Computed values

| compound | space group | case | method | remark | result | lab value |
|---|---|---|---|---|---|---|
| BAlN2 | P3m1 | - | PBEsol | - | conduction-band effective mass 0.49 mₑ | - |
| tetragonal LaC2 | I4/mmm | +1% biaxial strain in the (001) plane | SevenNet-0 (machine-learned potential) | - | total energy per atom referenced to zero strain 2.081 meV/atom; direction-averaged in-plane stress σ_ip (positive for tension) 1.905 GPa | - |
| wurtzite silicon carbide | - | -0.5% isotropic strain within the (10-10) plane | GW (G0W0@PBE) | - | calculated energy gap 3.1 eV | unstrained SiC (2H, P63mc): band gap 3.2 eV |
| Hf2TaC2N | P3m1 | - | r2SCAN | - | lowest optical-branch frequency at the BZ center (negative for an imaginary mode) 86.88 cm^-1 | - |
| indium phosphide (InP) | - | under an applied pressure of 4 GPa | PBEsol+D3(BJ) | - | calculated smallest direct gap 1.052 eV | InP (zinc blende, F-43m) at ambient pressure: band gap 1.34 eV (300 K) |
| gamma-magnesium silver antimonide | - | - | r2SCAN | - | volume 23 Å^3/atom | MgAgSb (I-4c2): volume 22.27 Å³/atom (diffraction) |
| palladium (Pd) | - | under an applied pressure of 6 GPa | GFN1-xTB (tight binding) | - | volume 15 Å^3/atom | Pd (Fm-3m) at ambient pressure: volume 14.75 Å³/atom (diffraction) |
| rock-salt MgS | Fm-3m | - | PBEsol | - | conduction-band effective mass 0.34 mₑ | - |
| W4Nb | R-3m | - | PET-OMAD-S (machine-learned potential) | - | volume 16 Å^3/atom | - |
| InGaAl2N4 | I-4 | - | LDA | - | calculated energy gap 2.2 eV | - |
| Mg2HgSSe2 | I-4m2 | - | PBEsol | - | volume 26 Å^3/atom | - |
| beta-cristobalite SiO2 | I-42d | +0.75% biaxial strain in the (001) plane | PBEsol | - | transverse wave speed c_T in a polycrystalline solid 3.661 km/s; Debye temperature (elastic) 477.6 K | unstrained SiO2 (amorphous, fused silica): transverse speed of sound 3800 m/s (298 K, approximate typical value); unstrained SiO2 (α, P3121): Debye temperature 572 K (calorimetric, from low-temperature specific heat) |
| ZrWN | P3m1 | - | MACE-MPA-0 (machine-learned potential) | without LO-TO splitting | maximum zone-center phonon frequency (no LO-TO splitting) 350 cm^-1 | - |
| SrGaGeH | P3m1 | - | PBEsol | - | bulk modulus B 52 GPa | - |
| α-tin | - | - | revPBE | doubtful | mean density of states in a window of roughly ±0.2 eV centred on E_F 0.053 states/eV per atom | - |
| Zr2Ga | I4/mcm | - | SevenNet-l3i5 (machine-learned potential) | - | volume 21 Å^3/atom | volume 20.39 Å³/atom (diffraction) |
| KScO2 | R-3m | - | LDA | - | G_Hill 74.60 GPa; E_Hill 185.3 GPa; C11 251.8 GPa; C12 70.09 GPa; C13 52.00 GPa | - |
| magnesium aluminate spinel | - | -4.5% isotropic strain within the (001) plane | PBEsol | - | volumetric mass density 3.707 g/cm³; mean distance to the closest neighbouring atom 1.883 Å; smallest first-neighbour distance of oxygen 1.877 Å; longest O bond length in the first coordination shell 1.954 Å; ε_⊥ (normal to the (001) plane) 4.963 % | unstrained MgAl2O4 (spinel, Fd-3m): density 3.578 g/cm³ (298 K) |
| SrMg2Sb2 | P-3m1 | +1% isotropic strain within the (0001) plane | HSE06@PBE | - | calculated energy gap 1.4 eV | - |
| rock-salt barium sulfide | Fm-3m | -1.5% isotropic strain within the (111) plane | PBEsol | - | conduction-band effective mass 0.42 mₑ | - |
| gallium nitride (GaN) | - | +1.5% isotropic strain within the (0001) plane | GFN1-xTB (tight binding) | - | volume 13 Å^3/atom | unstrained GaN (P63mc): volume 11.52 Å³/atom (diffraction) |
| HfZrN2 | P4/mmm | - | r2SCAN | - | ΔE_f -1.9 eV atom⁻¹ | - |
| B3NP2 | Imm2 | - | PET-OMat-S (machine-learned potential) | - | volume 10 Å^3/atom | - |
| BAl2As2Sb | I-4m2 | - | r2SCAN | - | conduction-band effective mass 0.22 mₑ | - |